DFT (r2SCAN) predicts that hexagonal rhenium diboride in P63/mmc has an E_f of -0.4 eV per atom.

Buckingham (force field) gives rutile titanium dioxide (+2% uniaxial strain along [001], other dimensions held) (remark: without LO-TO splitting) a highest Γ-point phonon frequency of 849 1/cm. As measured, unstrained TiO2 (P42/mnm) has a highest zone-centre phonon of 828 cm⁻¹ (300 K, polarised Raman).

GFN1-xTB (tight binding) predicts that monoclinic Ni3CoSi8 in C2/m (+1.5% biaxial strain in the (010) plane) has a total energy per atom referenced to zero strain of 2.519 meV atom⁻¹ and an average of the two in-plane principal stresses (tension taken as positive) of 1.682 GPa.

DFT-LDA predicts that Sn3CuO4 in P4mm (remark: doubtful: it includes the strain energy of another functional's geometry) has an E_f of -1.1 eV per atom.